First-principles data

At the MACE-MPA-0 (machine-learned potential) level, ordered WGe0.8Si1.2 in Cm (-1% biaxial strain in the (001) plane) shows a cell volume per atom of 14.0 A^3/atom. At the PBE+D3(BJ) level, InB2As3 in P-6m2 (at 2 GPa) shows a cell volume per atom of 17.6 A^3/atom. According to DFT (PBE), AuAg2Sn in Fm-3m has a cell volume per atom of 19.7 A^3/atom. According to MACE-MPA-0 (machine-learned potential), MnP-type FeAs in Pnma has a cell volume per atom of 13.2 A^3/atom. In experiments on it, the volume is 13.82 Å³/atom (diffraction). According to DFT (LDA), B5P3As2 in R3m (+1.5% uniaxial strain along [0001]) has a cell volume per atom of 12.2 A^3/atom. According to AM05, face-centered cubic Hf has a cell volume per atom of 21.5 A^3/atom. Measurements on Hf (P63/mmc) find a volume of 22.35 Å³/atom (diffraction). According to PET-MAD-S 1.6 (machine-learned potential), Hf3TaNb2C6 in P-3m1 (+2.4% biaxial strain in the (11-20) plane) has a cell volume per atom of 12.2 A^3/atom. At the PBE+D3(BJ) level, NbOI2 in C2 shows a cell volume per atom of 26.7 A^3/atom.